{"compound": "monoclinic Zr2AsP3S12", "space_group": "No. 6", "method": "DFT (PBE)", "effective mass of electrons [mₑ]": 0.85}
{"compound": "AlVSe2Te2", "space_group": "Pm", "system": "sheet, 1 layer", "method": "PBE+D3(BJ)", "remark": "doubtful", "near-EF spin polarization [%]": 51.52}
{"compound": "zinc blende ZnSe", "system": "(110) surface plane, 8.1-Å-thick slab", "method": "LDA+U", "electron affinity (EA) [eV]": 4.23, "lab value": "electron affinity = 4.12 eV ((110) face, photoemission ionisation energy minus band gap)"}
{"compound": "Nb2AsP", "space_group": "Pc", "system": "(010) surface, 9.6 Å film", "method": "PET-MAD-S 1.6 (machine-learned potential)", "surface energy [J m⁻²]": 1.93}
{"compound": "tetragonal GeSiO4", "space_group": "No. 109", "system": "(110) surface plane, 8.7-Å-thick slab", "method": "HSE06@PBE", "theoretical smallest valence-to-conduction band gap at the same k-point [eV]": 4.607}
{"compound": "cubic AlP", "system": "S-on-P substitution, 1-in-16 replacement", "method": "r2SCAN meta-GGA", "theoretical maximum gap around the Fermi energy [eV]": 1.846, "theoretical electronic gap between occupied and empty levels [eV]": 0.000, "lab value": "undoped AlP (F-43m): band gap = 2.45 eV (300 K, indirect)"}
{"compound": "orthorhombic Al3NiRu2", "space_group": "No. 65", "system": "(100) surface plane, 6.2-Å-thick slab", "method": "DFT (PBE)", "vacuum work function [eV]": 4.90}
{"compound": "hexagonal GaMn3", "space_group": "No. 194", "system": "(0001) surface plane, 8.1-Å-thick slab", "method": "DFT-LDA", "surface energy [J m⁻²]": 2.06}
{"compound": "tetragonal CaRb2H4", "space_group": "No. 139", "system": "(001) surface plane, 14.6-Å-thick slab", "method": "HSE06@PBE", "theoretical VBM–CBM gap [eV]": 4.16}
{"compound": "rhombohedral B4N3P", "space_group": "No. 166", "system": "free-standing 2D crystal, 5-layer", "method": "HSE06@PBE", "theoretical VBM–CBM gap [eV]": 3.74}
{"compound": "Ta2C", "system": "(10-10) slab, t ≈ 8 Å, outermost Ta atoms replaced with V", "method": "DFT (PBEsol)", "DOS within ~0.2 eV of EF [states/eV per atom]": 0.727, "near-EF spin polarization [%]": 15.89}
{"compound": "tetragonal WGe2", "space_group": "No. 139", "system": "(110) surface plane, 11.7-Å-thick slab", "method": "RPBE", "remark": "doubtful: it includes the strain energy of another functional's geometry", "surface energy [J m⁻²]": 1.52}
{"compound": "cubic Sc4CN3", "space_group": "No. 221", "method": "DFT (PBE)", "density ρ [g cm⁻³]": 4.114, "average nearest-neighbour interatomic distance [Å]": 2.277, "lattice constant a [Å]": 4.553, "average distance from N to its 6 nearest neighbors [Å]": 2.277, "average distance from C to its 6 nearest neighbors [Å]": 2.277}
{"compound": "tetragonal ZnNaAs", "space_group": "No. 129", "method": "r2SCAN meta-GGA", "lattice constant a [Å]": 4.142, "unit cell dimension c [Å]": 7.051, "density ρ [g cm⁻³]": 4.482, "average nearest-neighbour interatomic distance [Å]": 2.732, "average distance from Zn to its 4 nearest neighbors [Å]": 2.575, "lab value": "a = 4.176, c = 7.088 Å (C38)"}
{"compound": "monoclinic Sn2PbO3", "space_group": "No. 11", "system": "(010) surface plane, 7.9-Å-thick slab", "method": "DFT (PBEsol)", "theoretical smallest valence-to-conduction band gap at the same k-point [eV]": 1.464}
{"compound": "GaS", "system": "sheet", "method": "DFT-LDA", "theoretical VBM–CBM gap [eV]": 2.29}
{"compound": "t-HfO2", "system": "(100) surface plane, 19.7-Å-thick slab", "method": "PET-MAD-S 1.6+D3(BJ) (machine-learned potential)", "surface energy [J m⁻²]": 1.71}
{"compound": "Cu3Zn2", "space_group": "Immm", "method": "DFT (PBEsol)", "remark": "doubtful: it includes the strain energy of another functional's geometry", "enthalpy of formation [eV atom⁻¹]": -0.08}
{"compound": "rhombohedral BiSb", "space_group": "No. 160", "system": "(11-20) surface plane, 6.6-Å-thick slab", "method": "DFT-LDA", "surface energy [J m⁻²]": 0.58}
{"compound": "GaAl3As4", "space_group": "Pm", "method": "PET-MAD-S 1.6 (machine-learned potential)", "volume per atom [Å³/atom]": 22.9}
{"compound": "L10 FePt", "space_group": "P4/mmm", "system": "(110) surface, 5.7 Å film", "method": "WC", "net spin moment [μB/atom]": 1.72}
{"compound": "trigonal Al2Nb3Ti3C4", "space_group": "No. 156", "system": "N-on-C substitution (site 2 of 4), N doping level: 25%", "method": "WC", "DOS within ~0.4 eV of EF [states/eV per atom]": 0.303}
{"compound": "cubic K3SbS4", "space_group": "No. 217", "system": "(001) surface plane, 15.3-Å-thick slab", "method": "DFT (PBEsol)", "average nearest-neighbour interatomic distance [Å]": 2.647, "slab thickness between the outermost nuclei [Å]": 14.05, "separation of the closest pair of atoms [Å]": 2.342}
{"compound": "orthorhombic TaLaO4", "space_group": "No. 36", "system": "N-on-O substitution (site 3 of 4), 1-in-16 replacement", "method": "DFT (PBE)", "net spin magnetisation per cell [μ_B]": 1, "maximum local spin moment [μ_B]": 0.566}